Q: What does r²SCAN give for CsNaSn2F6 (space group P63mc)?
A: The density is 3.51 g/cm³, the energy above competing phases is 87 meV/atom and the cohesive energy is 3.96 eV/atom.

Task: estimate the r²SCAN result for tetragonal Pt₈In₂P (space group P4/mmm, tetragonal).
Answer: formation energy -0.48 eV/atom

Task: estimate the r2SCAN+rVV10 result for rhombohedral Tl₄Pb₃Se₅ (space group R-3m, rhombohedral).
Answer: formation energy -0.54 eV/atom

Q: What does r²SCAN give for NaFeS2 (space group I222)?
A: The net magnetic moment is 0.00 μB/atom.

Task: estimate the r2SCAN+U+rVV10 result for monoclinic Ca₂Pt₃O₈ (space group C2/m, monoclinic).
Answer: calculated band gap 1.74 eV

Task: estimate the r2SCAN+U result for rhombohedral Ra₂NiPoO₆ (space group R-3m, rhombohedral).
Answer: density 8.79 g/cm³

Task: estimate the r²SCAN result for monoclinic diboron trioxide (space group C2, monoclinic).
Answer: volume 68.4 Å³/atom
Measurements on B2O3 (P3121) find a volume of 9.05 Å³/atom (diffraction).

Task: estimate the PBE result for monoclinic KMn₂O₄ (space group C2/m, monoclinic).
Answer: formation energy -1.72 eV/atom